First-principles data

crystal	symmetry	theory	formation energy [eV per atom]	measured
trigonal Mg5Pd5Sb	P3m1, No. 156	r²SCAN+rVV10	-0.7	-
trigonal MgSi11C11	P3m1, No. 156	GGA-PBEsol	-0.2	-
rhombohedral W4Te2Se3S3	R3m, No. 160	r²SCAN+rVV10	-0.6	-
V3MoN4	Fmm2	r²SCAN	-1.2	-
cubic Ag3Sn	Fm-3m, No. 225	r²SCAN	0.1	Ag3Sn (Pmmn): formation enthalpy -18.8 kJ/mol (extrapolated from measurements at 327 to 427 K, at 298 K, by electromotive force measurements)
NbCu3	Cmcm	r²SCAN	0.0	-
KMgBi	P4/nmm	r²SCAN+rVV10	-0.6	-
orthorhombic LaMgSb2	Pbcm, No. 57	optB86b-vdW	-0.8	-